Simulation summary

* tetragonal YOCl [P4/nmm], +3% biaxial strain in the (110) plane: HSE06@PBE calculated lowest direct bandgap 6.498 eV
* Al2NP [P3m1], (0001) in-plane biaxial strain of +2%: HSE06 calculated lowest direct bandgap 0.401 eV
* zinc-blende GeSi, (001) in-plane biaxial strain of -1.5%: HSE06 calculated lowest direct bandgap 2.653 eV
* beta-GaHO2 [Pmn21]: HSE06@PBE calculated lowest direct bandgap 5.035 eV; vs observed: GaHO2 (Pnma): band gap 4.9 eV (nanostructure, UV-vis absorption)